Computed values

- ordered Ge0.5Si0.5O2 (space group Cmmm, no. 65), external pressure of 8 GPa: r2SCAN meta-GGA volume 8 Å³ per atom
- CaZn2As2 (space group P-3m1, no. 164): DFT-LDA volume 20 Å³ per atom; vs measured: volume = 21.03 Å³/atom (diffraction)
- BaGaAlSe4 (space group P4/nbm, no. 125): r2SCAN meta-GGA volume 29 Å³ per atom
- InAl2PAs2 (space group I-4m2, no. 119), external pressure of 1 GPa: DFT (PBEsol) volume 23 Å³ per atom